According to MACE-MPA-0 (machine-learned potential), Sr₂CoWO₆ (space group Fm-3m, #225) (at 2 GPa) has an atomic volume of 12.9 A^3/atom. Measurements on Sr2CoWO6 (P21/c) at ambient pressure find a volume of 12.39 Å³/atom (diffraction). According to PBE+D3(BJ), InAlAsBi (space group R3m, #160) has an atomic volume of 30.7 A^3/atom. According to DFT (PBEsol), CoAuCu (space group P3m1, #156) (at 2.5 GPa) has an atomic volume of 13.1 A^3/atom. At the DFT (PBE) level, La₂Y₂Si₃ (space group P-6m2, #187) (at 3 GPa) shows an atomic volume of 29.8 A^3/atom. At the DFT-LDA level, α-GeTe (at 1.5 GPa) shows an atomic volume of 25.7 A^3/atom. When GeTe (Fm-3m) at ambient pressure is measured, the volume is 27.27 Å³/atom (diffraction). According to DFT (PBE), Ru₄RhCoAl₆ (space group P4mm, #99) has an atomic volume of 13.3 A^3/atom. According to DFT (PBE), KScHf2O6 (space group I-42m) has an atomic volume of 12.7 A^3/atom. According to DFT (PBEsol), YRu₂Ge₂ (space group I4/mmm, #139) has an atomic volume of 17.3 A^3/atom. Measurements on it find a volume of 17.56 Å³/atom (diffraction).